| Compound | Symmetry | System | measured | Method | Remark | Result |
|---|---|---|---|---|---|---|
| MnPbO4 | Cmmm, orthorhombic | using the MnSnO4 cell parameters | - | HSE06 | - | maximum atom-resolved spin moment 2.978 Bohr magnetons |
| Sb2Se3 (diantimony triselenide) | - | 2D sheet | - | r²SCAN | - | electron effective mass 0.15 m_0 |
| Co4TiGe | P-6m2, hexagonal | - | - | MACE-MPA-0 (machine-learned potential) | - | softest optical mode frequency at q = 0 (negative if unstable) -129.4 cm-1 |
| TaWC2 | P4/mmm, tetragonal | - | - | PET-OMat-S (machine-learned potential) | - | second-order elastic constant C44 125.8 GPa; Poisson's ratio from the Hill-averaged bulk and shear moduli 0.289; polycrystalline longitudinal sound velocity 6.151 km/s; isotropic aggregate VS 3.348 km/s; Debye temperature derived from elastic moduli 502.1 K |
| Ge2N2O | Cmc21, orthorhombic | - | - | AM05 | - | hole effective mass mh* harmonically averaged over directions 1.545 m_0 |
| Lu2ScAlO6 | P4/mmm, tetragonal | using the La2ScAlO6 cell parameters | - | LAK | - | theoretical energy band gap 3.00 eV |
| Pt2IrNiSi4 | Pm, monoclinic | - | - | LDA | doubtful: it includes the strain energy of another functional's geometry | E_form -0.67 eV per atom |
| FeCoO2 | P2/m, monoclinic | biaxially strained by -1.5% in the (100) plane | - | PBEsol | doubtful: the average over energy may be far from the value at the Fermi level itself, and can even change the other way | DOS within ~0.4 eV of EF 0.566 states/eV per atom |
| Pd3Ru2NiSi3 | Pm, monoclinic | - | - | SevenNet-l3i5 (machine-learned potential) | without LO-TO splitting | highest-frequency Γ mode without LO–TO splitting 385 cm-1 |
| NiBrI | R3m, rhombohedral | - | - | PBE+D3(BJ) | doubtful: the gap is so narrow that the bands may be inverted | hole effective mass mh* harmonically averaged over directions 0.694 m_0 |
| B1 cerium monosulfide | - | - | volume = 24.11 Å³/atom (diffraction) | PBE | - | volume 23.1 Å3/atom |
| ZrTiO4 (zirconium titanate) | Cmmm, orthorhombic | +1.5% axial strain in the [001] direction | - | LDA | - | volume 11.3 Å3/atom |
| GeSi7 | Cmm2, orthorhombic | under an applied pressure of 1.5 GPa | - | PBE | - | softest optical mode frequency at q = 0 (negative if unstable) 101.3 cm-1 |
| Zr3GeO8 | Pmmm, orthorhombic | +3% axial strain in the [010] direction | - | PET-MAD-S 1.6+D3(BJ) (machine-learned potential) | - | E_strain 11.58 meV atom⁻¹; uniaxial normal stress (compression negative) 10.07 GPa |
| Cs2SnCdCl6 | P4/mmm, tetragonal | - | - | MACE-MPA-0 (machine-learned potential) | - | E_form -1.59 eV per atom |
| GeO2 | I41/amd | - | GeO2 (phase not stated): formation enthalpy = -131.7 kcal/mol, or -1.904 eV/atom (298 K) | PBEsol | - | E_form -1.67 eV per atom |
| InAlN2 | Cm | - | - | PBEsol | - | cell parameter a 12.17 angstrom; lattice parameter b 3.304 angstrom; unit-cell edge length c 7.919 angstrom; crystal density 5.495 g/cm3; avg. NN distance rNN 1.957 angstrom; cell angle beta (conventional cell) 104.8 degrees |
| Zn2SSe | R3m | - | - | PW91 | - | shear modulus (VRH average) 29.46 GPa; Young's modulus (Voigt–Reuss–Hill average) 77.19 GPa; second-order elastic constant C11 110.5 GPa; second-order elastic constant C12 47.65 GPa; second-order elastic constant C13 42.01 GPa |
| YCoS3 | Pm-3m, cubic | - | - | PBEsol | - | DOS within ~0.2 eV of EF 1.080 states/eV per atom |
| Ti4Pt3NiSi8 | Pm, monoclinic | - | - | BLYP | - | DOS within ~0.4 eV of EF 0.583 states/eV per atom |
| TaNbS5 | Amm2, orthorhombic | - | - | PET-OMat-S (machine-learned potential) | - | volume 25.0 Å3/atom |
| antiperovskite Cr3GaN | Pm-3m, cubic | - | - | SCAN | - | DOS within ~0.2 eV of EF 0.875 states/eV per atom |
| ZrZn2 | Fd-3m, cubic | using the TaZn2 cell parameters | - | PBE | without LO-TO splitting | highest-frequency Γ mode without LO–TO splitting 325 cm-1 |
| hexagonal tungstia | P6/mmm, hexagonal | - | volume = 14.99 Å³/atom (diffraction) | PBE | - | volume 15.1 Å3/atom |